Simulation summary

Q: What does PBEsol give for Pt₅V₃ (P4/mmm)?
A: The volume is 14.1 Å³/atom.

Q: What does MACE-MPA-0 (machine-learned potential) give for FeCoNi2 (Pmm2) (+1.5% shear strain between [001] and [100])?
A: The energy relative to the unstrained cell is 1.027 meV/atom and the shear stress is 1.956 GPa.

Task: estimate the PET-OMat-S (machine-learned potential) result for WRu4Ag3 (I4/mmm) (remark: without LO-TO splitting).
Answer: highest zone-center phonon frequency 218 cm-1

Task: estimate the r2SCAN result for Cl₆InRbZn (P312) (remark: without LO-TO splitting).
Answer: highest zone-center phonon frequency 280 cm-1

Q: What does r2SCAN give for AuCdTi₄ (Pmmn) (remark: doubtful: it relaxed to a cell whose proportions differ from the given one's by over 8%)?
A: The bulk modulus is 126 GPa.

Q: What does PBEsol give for Ag₃Al₃Co (R3m)?
A: The volume is 15.2 Å³/atom.

Q: What does HSE06 give for InLa₂O₂ (I4/mmm) (+0.8% biaxial strain parallel to (001))?
A: The volume is 24.9 Å³/atom.

Q: What does PBEsol give for Fe₂O₃Pr₂Se₂ (I4/mmm) (-1.5% biaxial strain parallel to (001))?
A: The volume is 15.2 Å³/atom.

Task: estimate the PET-OMat-S (machine-learned potential) result for Pb₂S₃Sn₂Te (Pmm2).
Answer: formation energy -0.42 eV/atom

Task: estimate the B1WC result for PbS (Amm2).
Answer: volume 28.7 Å³/atom
As measured, PbS (Fm-3m) has a volume of 26.15 Å³/atom (diffraction).

Q: What does rev-vdW-DF2 give for rocksalt GeSe (Fm3̄m)?
A: The volume is 22.4 Å³/atom.
Experimentally, GeSe (Pnma) has a volume of 22.91 Å³/atom (diffraction).

Q: What does r2SCAN give for AgAl₄IrPt₂ (Pmmm)?
A: The density of states within about 0.2 eV of the Fermi level is 0.351 states/eV per atom.

Task: estimate the vdW-DF2 result for trigonal Se (under uniaxial strain of +3% in the [112̄0] direction).
Answer: lowest optical phonon at the zone centre (negative if imaginary) 92.82 cm⁻¹

Q: What does r2SCAN give for NiTa₇ (I4/mmm) (at a pressure of 1.5 GPa)?
A: The lattice constant a is 4.551 Å, the lattice constant c is 13.17 Å, the density is 16.14 g/cm³, the mean distance to the nearest neighbour is 2.788 Å, the shortest distance from Ni to its first shell of neighbours is 2.781 Å and the longest distance from Ni to its first shell of neighbours is 2.781 Å.

Task: estimate the r2SCAN result for Ge₃SiSn₄ (R3m).
Answer: volume 28.5 Å³/atom

Task: estimate the rMS-RPBEl result for Ag₈Al₃Ga₃ (Pm) (Pm ordered phase, 42% dissimilar pairs) (remark: doubtful: it includes the strain energy of another functional's geometry).
Answer: formation energy -0.06 eV/atom

Q: What does PBEsol give for BiSe₄V (Pnna) (with the lattice vectors of BiTaSe₄)?
A: The density of states within about 0.4 eV of the Fermi level is 0.573 states/eV per atom, the spin polarisation near the Fermi level is 27.68 % and the largest spin moment on one atom is 0.546 μB.

Task: estimate the PBEsol result for Ca2RuO4 (Cmce) (at 8 GPa).
Answer: net magnetic moment 0.14 μB/atom

Task: estimate the TASK result for C₁₈H₁₀Cl₂O₂S₂ (P1̄) (under uniaxial strain of -2.4% in the [100] direction) (remark: doubtful).
Answer: mean electron effective mass 7.41 m_e

Task: estimate the HSE06 result for BaF₆Re (R3̄) (remark: doubtful: it includes the strain energy of another functional's geometry).
Answer: formation energy -2.97 eV/atom

Task: estimate the SevenNet-l3i5 (machine-learned potential) result for LaNaO₆Ru₂ (P4/mmm).
Answer: lowest optical phonon at the zone centre (negative if imaginary) -75.05 cm⁻¹

Q: What does r2SCAN give for Al₃As₃In₄P₄ (R3m) (at a pressure of 1.5 GPa)?
A: The lattice constant a is 4.075 Å, the lattice constant c is 69.98 Å, the density is 4.399 g/cm³, the mean distance to the nearest neighbour is 2.443 Å, the shortest distance from In to its first shell of neighbours is 2.517 Å and the longest distance from In to its first shell of neighbours is 2.626 Å.

Q: What does MACE-MPA-0 (machine-learned potential) give for CoNi₆PtSi₈ (Pm)?
A: The formation energy is -0.53 eV/atom.

Q: What does r2SCAN give for LaMn₂ (Fd3̄m) (remark: not the ground state)?
A: The density of states within about 0.2 eV of the Fermi level is 1.074 states/eV per atom, the spin polarisation near the Fermi level is -48.77 %, the shear modulus (Hill average) is 26.44 GPa, the Young's modulus (Hill average) is 64.94 GPa, the elastic constant C11 is 65.90 GPa and the elastic constant C12 is 26.73 GPa.